Benchmark for tetragonal LaOF

Volume
- calculated, SevenNet-l3i5+D3(BJ) (machine-learned potential): 16.03 Å³/atom
- calculated, BLYP: 16.94 Å³/atom
- calculated, r2SCAN meta-GGA: 16.14 Å³/atom
- calculated, SCAN+rVV10: 15.87 Å³/atom
- calculated, DFT (PBE): 16.36 Å³/atom
- calculated, LAK: 16.25 Å³/atom
- calculated, DFT (PBEsol): 15.69 Å³/atom
- calculated, PET-OMat-S+D3(BJ) (machine-learned potential): 15.89 Å³/atom
- calculated, HSE06 hybrid DFT: 16.1 Å³/atom
- calculated, r2SCAN+D3(BJ): 16 Å³/atom
- calculated, PBEsol+U: 15.72 Å³/atom
- calculated, r2SCAN+rVV10: 15.66 Å³/atom
- calculated, PET-OMAD-S+D3(BJ) (machine-learned potential): 16.36 Å³/atom
- calculated, DFT-LDA: 15.47 Å³/atom
- expt.: 16.32 Å³/atom (diffraction)

Lattice constant a
- calculated, DFT (PBE): 4.033 Å
- calculated, r2SCAN meta-GGA: 4.077 Å
- calculated, DFT (PBEsol): 4.037 Å
- expt.: 4.091 Å (tetragonal, powder, phase in 20% SrO/LaF3 catalyst, XRD)

Lattice constant c
- calculated, DFT (PBEsol): 5.773 Å
- calculated, DFT (PBE): 6.015 Å
- calculated, r2SCAN meta-GGA: 5.826 Å
- expt.: 5.836 Å (β)